DFT results

* rhombohedral BiSbSTe2 (R3m), arsenic dopant on a tellurium site (next to 3 Bi and 3 S), doped at 1 in 14, biaxially strained by +1% in the (0001) plane: PBE+D3(BJ) unit cell dimension a 4.239 angstrom
* rhombohedral CdPtF6 (R-3), neutral cadmium-site vacancy, supercell of 32 atoms: PBEsol total spin magnetic moment of the cell 2 μ_B, largest on-site spin moment 0.226 μ_B
* tetragonal Ge5SiN8 (I-4), neutral copper in an interstitial position, supercell of 28 atoms: PBEsol largest displacement of a host atom 0.547 angstrom
* triclinic Sn2Si2SSe7 (P1): PET-MAD-S 1.6 (machine-learned potential) V/N 29 Å^3/atom
* monoclinic Mo2S3Se (P2_1/m): PET-MAD-S 1.6+D3(BJ) (machine-learned potential) V/N 19 Å^3/atom
* monoclinic FeCoNi (C2/m): LDA (remark: doubtful) magnetization M 1.1 Bohr magnetons per atom; vs lab value: Fe0.3333Co0.3333Ni0.3333 (alloy, Fm-3m): saturation moment per atom = 1.7 μB (5 K, SQUID magnetometry)
* hexagonal ScMnO3 (P6_3cm), zirconium dopant on a scandium site (site 1 of 2), 1/6 substitution: LDA electronic DOS in a window of about ±0.4 eV centered on the Fermi energy 0.243 states/eV per atom, spin polarisation in the vicinity of the Fermi level -8.18 %, total spin magnetic moment of the cell 22.41 μ_B, largest on-site spin moment 3.427 μ_B
* rocksalt AlN, (001) slab, 4.0-Å-thick slab: PET-OMAD-S (machine-learned potential) surface energy 1.5 J m-2